DFT results

NbCoGe [#62] was studied in HSE03, where its theoretical VBM–CBM gap equals 0.0 eV.
The neutral H interstitial in LiBa4Ta3O12 [#229] (40 atoms per supercell, pure elements as reference) was studied in SevenNet-0 (machine-learned potential), where its E_f equals 0.4 eV.
Within hybrid DFT (HSE06), the (110) facet of CaZn [#221] (15.3 Å slab) (remark: doubtful: it includes the strain energy of another functional's geometry) is found to have an E_surf of 0.7 J m-2.
Substitutional Te on the In site in wurtzite InSb (doped with 5.56% tellurium) was studied in DFT-LDA (remark: doubtful), where its net spin magnetisation per cell equals 0.257 μ_B and its maximum site-projected spin moment equals 0.083 μ_B.
Y substituting for Zr in ZrTa2SiC4 [P3m1] (1 in 4) was studied in optB88-vdW, where its density of states within about 0.4 eV of the Fermi energy equals 0.423 states/eV per atom.
Within DD-r2SCANH, a neutral Si vacancy (site 1 of 5) in GeSi5 [Cc] (72-atom cell) (remark: doubtful: a label or description may not fit the structure that was computed) is found to have a net spin magnetisation per cell of 2 μ_B and a maximum site-projected spin moment of 0.199 μ_B.
Within vdW-DF3-opt2, K3Ag3As2 [R-3m] is found to have a cell volume per atom of 27 Å3/atom. Measurements on it find a volume of 27.64 Å³/atom (diffraction).
Neutral antisite Zr on the Pd sublattice in ZrIrPdAl [#216] (32 atoms per supercell, pure elements as reference) was studied in vdW-DF-C09 (remark: doubtful: it includes the strain energy of another functional's geometry), where its E_f equals 1.1 eV.
Within DFT (PBEsol), a neutral vacant P site (site 5 of 5) in InGa7P5As3 [#8] (32 atoms per supercell, pure elements as reference) is found to have an E_f of 3.0 eV.
A (11-20) slab of ZnSnSbBi (≈9-Å-thick layer with the outermost Bi substituted by As, indices in the ordered crystal's lattice basis) was studied in hybrid DFT (HSE06), where its theoretical Eg^dir equals 0.754 eV.
A neutral vacant Zn site in Sc2ZrZn [#123] (32 atoms per supercell, pure elements as reference) was studied in DFT-LDA (remark: doubtful: it includes the strain energy of another functional's geometry), where its E_f equals 1.7 eV.
The (110) facet of MnP-type PtSi (4.5 Å slab) was studied in HISS, where its work function equals 5.2 eV. As measured, PtSi (Pnma) has a work function of 5.4 eV (300 K).
The neutral H interstitial in SrPbTeO6 [#149] (27 atoms per supercell, pure elements as reference) was studied in SCAN (remark: doubtful: it includes the strain energy of another functional's geometry), where its E_f equals -0.1 eV.
Substitutional C on the O site (6-fold site) in BaZrO3 [#140] (doped with 4.17% carbon) was studied in DFT (r2SCAN), where its net spin magnetisation per cell equals 2 μ_B.
The (11-20) facet of ilmenite ZnSnO3 (5.3 Å slab) was studied in hybrid DFT (HSE06), where its average nearest-neighbor distance ⟨dNN⟩ equals 1.980 angstrom, its z_max − z_min of the slab's atomic positions equals 4.418 angstrom and its shortest nearest-neighbor distance equals 1.944 angstrom.
Within r2SCAN+SOC, neutral antisite Pt on the Ge sublattice (9-fold site) in Ca2PtGe2 [#12] (30-atom host supercell) is found to have a density of states within about 0.4 eV of the Fermi energy of 0.401 states/eV per atom.
A neutral vacant Ge site in BaGeP2 [#122] (32 atoms per supercell, pure elements as reference) was studied in SOGGA (remark: doubtful: it includes the strain energy of another functional's geometry), where its E_f equals 2.7 eV.
The neutral O interstitial in TiSi2NbC4 [#156] (32-atom host supercell) was studied in hybrid DFT (HSE06), where its density of states within about 0.4 eV of the Fermi energy equals 0.137 states/eV per atom.
Within rev-vdW-DF2, a (11-20) slab of YScAu2Ga2 (around 9 angstroms thick, outermost gold swapped out for copper) is found to have a density of states within about 0.2 eV of the Fermi energy of 0.682 states/eV per atom.
Within DFT-LDA, the (100) surface of Zr3Ga3Al [C2/m] (9.7 Å film) is found to have a theoretical VBM–CBM gap of 0.0 eV.
Within SevenNet-l3i5 (machine-learned potential), Co3GaIn3 [#166] is found to have a second-order elastic constant C44 of 32.80 GPa, a highest Gamma-point phonon wavenumber of the calculated cell of 248.6 cm-1, a polycrystalline Poisson's ratio ν (Hill average) of 0.366, a polycrystalline longitudinal sound velocity of 4.386 km s⁻¹, a polycrystalline transverse sound velocity of 2.014 km s⁻¹ and a θD^el of 266.3 K.
The (101) surface of Cs2TeCl4Br2 [I4/mmm] (12.2 Å film) was studied in hybrid DFT (HSE06), where its theoretical VBM–CBM gap equals 3.2 eV.
The (110) facet of Pd2Au2Ag3 [#12] (11.0 Å slab) was studied in SCAN+rVV10, where its density of states within about 0.2 eV of the Fermi energy equals 0.313 states/eV per atom.
A neutral vacant Te site in Sn2S3Te [#156] (24 atoms per supercell, pure elements as reference) was studied in DFT (PBEsol) (remark: doubtful: it includes the strain energy of another functional's geometry), where its E_f equals 0.4 eV.